First-principles data

ZrNBr (Pmmn)
functional: PBE+D3(BJ)
remark: without LO-TO splitting
highest zone-center phonon frequency: 644 cm⁻¹

LaRbAsCl (No. 160)
functional: DFT-PBEsol
remark: doubtful
hole mass (harmonic mean over directions): 2.296 m_e

SnCsBrCl2 perovskite (No. 123)
functional: PET-MAD-S 1.6 (machine-learned potential)
elastic constant C44: 5.19 GPa

Ca2BiTaO6 (I4/m), at 2 GPa
functional: DFT (LDA)
hole mass (harmonic mean over directions): 0.461 m_e

Ge2Sn5C5 (No. 156)
functional: rev-vdW-DF2
density: 6.565 g/cm³
mean distance to the nearest neighbour: 2.305 Å
lattice constant a: 3.201 Å
lattice constant c: 22.77 Å
mean distance from the Sn site to its first shell of neighbours: 2.918 Å

ordered Hg0.5Zn0.5Se (No. 164)
functional: rev-vdW-DF2
volume: 26.2 Å³ per atom

NiSi2 (Fm-3m), +1% uniaxial strain along [111]
functional: DFT-PBE
lattice constant a: 5.451 Å
density: 4.710 g/cm³
mean distance to the nearest neighbour: 2.357 Å
shortest distance from Si to its first shell of neighbours: 2.357 Å
longest distance from Si to its first shell of neighbours: 2.371 Å
mean transverse strain: -0.271 %
experiment: unstrained NiSi2 (cubic, Fm-3m): density = 4.8 g/cm³ (calculated from X-ray lattice constants); unstrained NiSi2 (fluorite, Fm-3m): a = 5.395 Å

intermetallic MnFePd3Ni3 (No. 115)
functional: DFT (LDA)
density of states within about 0.2 eV of the Fermi level: 0.785 states/eV per atom
spin polarisation near the Fermi level: -44.09 %
largest spin moment on one atom: 3.426 μB

zirconium aluminum nitride (ZrAlN2) (No. 164)
functional: SCAN
calculated band gap: 0.00 eV

HfZr2TiSi8 (Cm)
functional: DFT (LDA)
remark: doubtful: it includes the strain energy of another functional's geometry
formation energy: -0.70 eV per atom

PbSi3C3Sn (No. 156), +3% [11-20] uniaxial strain
functional: rev-vdW-DF2
calculated band gap: 0.00 eV

ReSSe (No. 2), -2% equibiaxial strain in (001)
functional: PBE+D3(BJ)
lattice constant a: 6.333 Å
lattice constant b: 6.433 Å
lattice constant c: 7.007 Å
density: 8.830 g/cm³
mean distance to the nearest neighbour: 2.407 Å
shortest distance from Se to its first shell of neighbours: 2.473 Å

InCuSnBi (P3m1)
functional: DFT-PBE
density: 8.034 g/cm³
mean distance to the nearest neighbour: 2.821 Å
lattice constant a: 4.541 Å
lattice constant c: 5.858 Å
mean distance from the In site to its 8 nearest neighbours: 3.139 Å

TiWSSe3 (No. 156), -1.5% equibiaxial strain in (0001)
functional: PBE+D3(BJ)
strain normal to the (0001) plane: 0.629 %

ordered Mg0.4Zn0.6O (No. 8), -1.2% equibiaxial strain in (001)
functional: MACE-MPA-0 (machine-learned potential)
energy relative to the unstrained cell: 1.649 meV/atom
mean in-plane stress, positive in tension: -1.797 GPa

gallium telluride (GaTe), atomically thin sheet, with the lattice vectors of GaSe
functional: DFT-PBEsol
electron affinity: 3.71 eV

ordered Na0.5Li0.5MgF3 (No. 38), (100)-plane biaxial strain: +2%, cell clamped out of plane
functional: PET-OMat-S (machine-learned potential)
energy relative to the unstrained cell: 3.323 meV/atom
mean in-plane stress, positive in tension: 2.254 GPa

platinum nickel silicide (PtNiSi) (No. 194)
functional: DFT-PBE
density of states at the Fermi level: 0.542 states/eV per atom

osmium germanide (OsGe) (No. 198), with the lattice vectors of OsSi
functional: DFT (LDA)
remark: without LO-TO splitting
highest zone-center phonon frequency: 341 cm⁻¹

MoTaSeTe3, atomically thin sheet, uniaxial ΔL/L0 = +0.5% along the in-plane direction orthogonal to a shortest lattice vector
functional: DFT-r2SCAN
remark: doubtful
work function: 5.06 eV

ordered K0.5Li0.5HTe (No. 6)
functional: LDA+U
calculated band gap: 2.06 eV

hexagonal GeO2
functional: DFT-PBEsol
formation energy: -1.70 eV per atom
experiment: formation enthalpy = -550 kJ/mol (298 K, thermochemical tables)

lithium platinum hydride (Li2PtH4) (No. 139)
functional: HSE06@PBE
calculated band gap: 2.70 eV

hafnium tungsten oxide (HfWO5) (No. 107), under 3 GPa
functional: DFT-PBE
remark: doubtful
lattice constant a: 5.313 Å
mean distance from the Hf site to its 5 nearest neighbours: 2.013 Å

Ir3Pb2Se2 (R-3m)
functional: MACE-MPA-0 (machine-learned potential)
remark: doubtful: it relaxed to a cell whose proportions differ from the given one's by over 8%
shear modulus (Hill average): 27.56 GPa
Young's modulus (Hill average): 73.45 GPa
elastic constant C11: 141.0 GPa
elastic constant C12: 66.24 GPa
elastic constant C13: 50.06 GPa
elastic constant C33: 79.36 GPa

intermetallic TiFe2Co2Ni7 (No. 115)
functional: DFT-PBEsol
formation energy: -0.17 eV per atom

VRuO4 (Cmmm), +1.2% uniaxial strain along [001]
functional: vdW-DF-cx
volume: 10.0 Å³ per atom

cadmium aluminum oxide (Cd2AlO4) (No. 227)
functional: HSEsol
calculated band gap: 0.00 eV

ScLaBr4Cl2 (No. 6)
functional: PET-OMat-S+D3(BJ) (machine-learned potential)
volume: 28.6 Å³ per atom

zirconium platinum sulfide (ZrPtS4) (No. 164)
functional: GLLB-SC
calculated band gap: 1.02 eV

half-Heusler SnPtMn, +1% equibiaxial strain in (111)
functional: DFT-PBEsol
net magnetic moment: 1.19 μB per atom
experiment: unstrained SnPtMn (F-43m): saturation moment per atom = 1.17 μB (ground state)

sodium platinum hydride (Na2PtH6) (No. 225), +1% equibiaxial strain in (001)
functional: PET-OMat-S+D3(BJ) (machine-learned potential)
energy relative to the unstrained cell: 0.350 meV/atom
mean in-plane stress, positive in tension: 0.515 GPa